Formula; Symmetry; Case; lab value; Method; Remark; Result
C4H6S; C2/c; -; -; LAK; -; computed smallest direct gap 2.217 eV
LaSb (lanthanum antimonide); P63/mmc; -; LaSb (Fm-3m): formation enthalpy -261.1 kJ/mol, or -1.353 eV/atom (300 K, direct-reaction isoperibol calorimetry); PET-OMat-S (machine-learned potential); -; E_f -1.11 eV/atom
AgCu3Bi3; I4mm; -; -; MACE-MPA-0 (machine-learned potential); -; "C44 7.26 GPa; VRH Poisson's ratio 0.387; longitudinal wave velocity of the polycrystalline aggregate 2.431 km s⁻¹; shear sound speed (polycrystalline) 1.045 km s⁻¹; Debye temperature from elastic wave velocities 126.4 K"
ZrTeSe4; C2/m; -3% biaxial strain in the (100) plane; -; PET-OMat-S+D3(BJ) (machine-learned potential); -; V/N 24.9 Å^3/atom
C5H4N2O2; P21/m; at 3 GPa; -; r2SCAN+D3(BJ); doubtful; electron effective mass m* 2.85 m_0
YAlCO; R-3m; -1.6% uniaxial strain along [11-20]; -; r2SCAN; doubtful; electron effective mass m* 0.39 m_0
Zr3NbTi2Ge4; Amm2; -; -; PBEsol+DMFT; -; "largest long-lived d-shell local moment in the paramagnetic state 0.295 μB; largest unscreened (instantaneous) d-shell local moment 1.747 μB; effective mass enhancement 1.153"
BiNb2Te3; P-3m1; -; -; LDA; -; density of states within about 0.4 eV of the Fermi energy 0.867 states/eV per atom